Calculated properties

When YTi2Co2 [I4/mmm] is calculated with DFT-PBEsol, the a is 4.085 Å, the c is 9.751 Å, the density is 6.175 g/cm³ and the mean distance to the closest neighbouring atom is 2.494 Å.
We ran DFT-r2SCAN on Al3Ga2P5 [#160] (+3.6% uniaxial strain along [11-20]) and found that its a is 3.867 Å, its c is 47.03 Å, its density is 3.002 g/cm³, its mean distance to the closest neighbouring atom is 2.366 Å, its shortest P–neighbor distance in the first coordination shell is 2.365 Å and its longest P bond length in the first coordination shell is 2.398 Å.
When Sn4S5Te3 [#156] (-2% uniaxial strain along [1-100]) is calculated with r²SCAN+D3(BJ), the a is 3.771 Å, the c is 25.08 Å, the density is 5.394 g/cm³, the mean distance to the closest neighbouring atom is 2.682 Å, the shortest Sn–neighbor distance in the first coordination shell is 2.579 Å and the longest Sn bond length in the first coordination shell is 2.895 Å.
When AlGa3N2As2 [#6] (+2% biaxial strain in the (001) plane) is calculated with DFT-r2SCAN, the a is 5.044 Å, the unit cell dimension b is 3.665 Å, the c is 7.238 Å, the density is 5.138 g/cm³, the mean distance to the closest neighbouring atom is 2.060 Å and the shortest As–neighbor distance in the first coordination shell is 2.388 Å.
We ran DFT-r2SCAN on TaMoIr2Co4 [Amm2] and found that its a is 4.230 Å, its unit cell dimension b is 5.327 Å, its c is 9.128 Å, its density is 14.48 g/cm³ and its mean distance to the closest neighbouring atom is 2.571 Å.
We ran DFT-PBEsol on Cs2MnF6 [P-3m1] (+2% biaxial strain in the (0001) plane) and found that its a is 6.181 Å, its c is 4.905 Å, its density is 4.448 g/cm³, its mean distance to the closest neighbouring atom is 2.114 Å and its shortest Cs–neighbor distance in the first coordination shell is 3.129 Å. When unstrained Cs2MnF6 (K2PtCl6 type, Fm-3m) is measured, the density is 4.068 g/cm³ (X-ray density).
When MnCo2B4 [Immm] (spins parallel) is calculated with DFT-PBEsol, the a is 2.898 Å, the unit cell dimension b is 2.952 Å, the c is 12.21 Å, the density is 6.870 g/cm³ and the mean distance to the closest neighbouring atom is 1.886 Å.
We ran DFT-r2SCAN on Au3Pt2 [#166] (at 8 GPa) and found that its a is 2.812 Å, its c is 34.99 Å, its density is 20.41 g/cm³, its mean distance to the closest neighbouring atom is 2.812 Å, its shortest Au–neighbor distance in the first coordination shell is 2.812 Å and its longest Au bond length in the first coordination shell is 2.880 Å.
When Hg5Se4Te [R3m] (+1.5% biaxial strain in the (0001) plane) is calculated with DFT-r2SCAN, the a is 4.502 Å, the c is 53.60 Å, the density is 7.659 g/cm³, the mean distance to the closest neighbouring atom is 2.703 Å, the shortest Te–neighbor distance in the first coordination shell is 2.806 Å and the longest Te bond length in the first coordination shell is 2.849 Å.
We ran DFT-r2SCAN on Pd8SbP2 [#12] (-1.5% biaxial strain in the (100) plane) and found that its a is 7.480 Å, its unit cell dimension b is 10.66 Å, its c is 4.322 Å, its density is 10.30 g/cm³, its mean distance to the closest neighbouring atom is 2.403 Å and its shortest Pd–neighbor distance in the first coordination shell is 2.309 Å.
When Li3TaO4 [Pmn21] is calculated with DFT-PBEsol, the a is 6.562 Å, the unit cell dimension b is 5.654 Å, the c is 4.798 Å, the density is 4.958 g/cm³ and the mean distance to the closest neighbouring atom is 1.896 Å.
We ran DFT-r2SCAN on Ga3BN3As [Cm] (at 9 GPa) and found that its a is 11.98 Å, its unit cell dimension b is 3.106 Å, its c is 5.644 Å, its density is 5.984 g/cm³, its mean distance to the closest neighbouring atom is 1.813 Å and its mean radius of the first coordination shell around the arsenic site is 2.008 Å.
When OII-HfO2 (+1.5% biaxial strain in the (001) plane) is calculated with DFT-r2SCAN, the a is 5.601 Å, the unit cell dimension b is 3.349 Å, the c is 6.359 Å, the density is 11.72 g/cm³, the mean distance to the closest neighbouring atom is 2.120 Å and the shortest Hf–neighbor distance in the first coordination shell is 2.118 Å. When unstrained HfO2 (phase not stated) is measured, the density is 10.2 g/cm³.
When La2SbSe [#227] is calculated with DFT-r2SCAN, the a is 12.67 Å, the density is 6.249 g/cm³, the mean distance to the closest neighbouring atom is 3.147 Å, the shortest Se–neighbor distance in the first coordination shell is 3.126 Å and the longest Se bond length in the first coordination shell is 3.126 Å.
When GaRuCl6 [#148] (-3% biaxial strain in the (0001) plane) is calculated with DFT-HSE06, the a is 5.842 Å, the c is 16.38 Å, the density is 3.947 g/cm³, the mean distance to the closest neighbouring atom is 2.361 Å, the shortest Ga–neighbor distance in the first coordination shell is 2.382 Å and the longest Ga bond length in the first coordination shell is 2.382 Å.
We ran r²SCAN+D3(BJ) on CaS2C2O6F6 [#148] (+2.4% biaxial strain in the (0001) plane) (remark: doubtful: the pseudopotential, basis or grid may have caused an error) and found that its a is 5.366 Å, its c is 30.73 Å and its density is 2.199 g/cm³. Experiment gives unstrained CaS2C2O6F6 (R-3) a = 5.605 Å (synchrotron X-ray powder diffraction).